DFT results

magnesium tetraphosphide [P2_1/c, #14], pressurized to 5 GPa by PET-MAD-S 1.6 (machine-learned potential) → average volume per atom 18.6 A^3/atom; vs lab value: MgP4 (P21/c) at ambient pressure: volume = 19.46 Å³/atom (diffraction)
Rh3Pd3Zn3InGa2 [Cmm2, #35] by hybrid DFT (HSE06) → average volume per atom 14.4 A^3/atom
B2AsSb [R3m, #160], biaxially strained by +2.4% in the (0001) plane by WC → average volume per atom 16.8 A^3/atom
YPtP2 [I-4m2] by DFT (r2SCAN) → average volume per atom 18.6 A^3/atom
ReGa [P2_13, #198] by DFT (PBEsol) → average volume per atom 14.4 A^3/atom
ordered Sc0.25In0.5Ga0.25N [P3m1, #156] by DFT (r2SCAN) → average volume per atom 14.2 A^3/atom
InMnGaF6 [P312, #149], biaxially strained by -3% in the (0001) plane by DFT (PBEsol) → average volume per atom 16.0 A^3/atom
Ni6In5Sn [R32, #155] by DFT (r2SCAN) → average volume per atom 17.3 A^3/atom
V6PtSi [Pm-3, #200] by MS-B86bl → average volume per atom 13.3 A^3/atom
ordered Mg0.5Cd0.25Zn0.25O [P-4m2, #115] by DFT (PBEsol) → average volume per atom 12.8 A^3/atom
K2NaVO8 [I-42m, #121] by optB88-vdW+U → average volume per atom 13.3 A^3/atom
ZrPt2S2Te4 [P3m1, #156], biaxially strained by +0.75% in the (0001) plane by r2SCAN+rVV10 → average volume per atom 24.3 A^3/atom
Cd6S4TeSe [Cm] by r2SCAN-L → average volume per atom 27.6 A^3/atom
Cd2MgSTe2 [I-4m2, #119] by DFT (r2SCAN) → average volume per atom 31.2 A^3/atom
ordered PdTe0.25Se1.75 [P3m1, #156] by DFT (r2SCAN) → average volume per atom 21.0 A^3/atom
PdAgAl2 [P4/mmm, #123] by DFT (PBEsol) → average volume per atom 14.9 A^3/atom